First-principles data

DFT-PBEsol gives monoclinic CdCsP₂Tl (space group C2/m) an E_form of -0.1 eV/atom.

DFT-PBEsol predicts that CoRu2Sb (space group Fm-3m) (+2% biaxial strain in the (111) plane) has an orbital contribution to the magnetic moment of the most magnetic element of 0.150 μB, a strain energy per atom of 13.36 meV per atom and a direction-averaged in-plane stress σip (positive for tension) of 7.564 GPa.

r²SCAN+rVV10 gives trigonal InSSbSe₂ (space group P3m1) an average electron effective mass of 0.17 m₀.

DFT-r2SCAN gives tetragonal Cu₂MnPt (space group P4/mmm) (remark: without LO-TO splitting) a maximum zone-center phonon frequency (no LO-TO splitting) of 242 cm⁻¹.

HISS predicts that orthorhombic CaGaIr₂Y (space group Imm2) has an electronic density of states near the Fermi level (within about 0.2 eV) of 0.383 states/eV per atom.

DFT-r2SCAN gives orthorhombic Co₆GeMn₅ (space group Immm) (uniaxial strain ∥ [001]: +1%) a mean atomic volume of 12 A^3/atom.

vdW-DF-C09 predicts that triclinic C₁₀H₆Cl₂AgI₄N₂ (space group P1̄) (remark: doubtful: it includes the strain energy of another functional's geometry) has an E_form of 0.0 eV/atom.

rev-vdW-DF2 gives LiP2VS6 (space group P2/c) (remark: not the ground state) a magnetization M of 0.2 μ_B/atom.

DFT-PBEsol gives Na2CAs2 (space group I4/mmm) (remark: doubtful) an average electron effective mass of 0.40 m₀.

MS0 gives trigonal Ge₂Pt₂Ru₅Si₂ (space group P3m1) (at 10 GPa) an electronic density of states near the Fermi level (within about 0.4 eV) of 0.610 states/eV per atom.

r²SCAN+rVV10 predicts that trigonal Se₆TaTiZr (space group P3m1) has a C33 of 43.07 GPa, a C44 of 14.06 GPa and a VRH Poisson's ratio of 0.216.

PBEsol+DMFT gives cubic Au₃Cr (space group Pm3̄m) (-1% isotropic strain within the (001) plane) a calculated VBM–CBM gap of 0.0 eV.

DFT-PBEsol gives orthorhombic CrPRu (space group Pnma) a magnetization M of 0.0 μ_B/atom.

DFT-r2SCAN predicts that triclinic AsBa₄Hg₂P₃ (space group P1) (P1-type order, 44% pairs of dissimilar atoms) has an average electron effective mass of 0.20 m₀.

vdW-DF3-opt1 gives cubic F₃GaNb (space group Pm3̄m) an E_form of -1.8 eV/atom.

LDA+SOC predicts that D022-type AlNi₃ has an electronic density of states near the Fermi level (within about 0.2 eV) of 1.190 states/eV per atom.

PET-OMAD-S+D3(BJ) (machine-learned potential) gives monoclinic C₂₂F₁₄ (space group C2/m) (at 4 GPa) a mean atomic volume of 10 A^3/atom. As measured, C22F14 (C2/m) at ambient pressure has a volume of 12.50 Å³/atom (diffraction).

PET-OMat-S (machine-learned potential) gives Ta2Mo9 (space group C2/m) (remark: without LO-TO splitting) a maximum zone-center phonon frequency (no LO-TO splitting) of 252 cm⁻¹.

DFT-r2SCAN predicts that rhombohedral Ca₄Co₃Ir₃Pb₂ (space group R3̄m) (+2% isotropic strain within the (0001) plane) has a magnetization M of 0.4 μ_B/atom.

DFT-HSE06 predicts that Ca2AuO2I (space group R-3m) (-0.75% biaxial strain in the (10-10) plane) has a calculated direct gap Eg,dir of 3.764 eV and a median optical transition energy E_med of 7.887 eV.

TASK gives hexagonal Mn₂NSb (space group P6̄m2) (remark: not the ground state) a magnetization M of 2.3 μ_B/atom.

HSEsol gives monoclinic Al₄Ga₂N₃P₃ (space group Cm) a calculated direct gap Eg,dir of 1.174 eV.

CAM-B3LYP predicts that Ca2BiI (space group R-3m) has a calculated VBM–CBM gap of 4.4 eV.

LAK gives InPbI3 (space group Cmcm) an average electron effective mass of 0.41 m₀.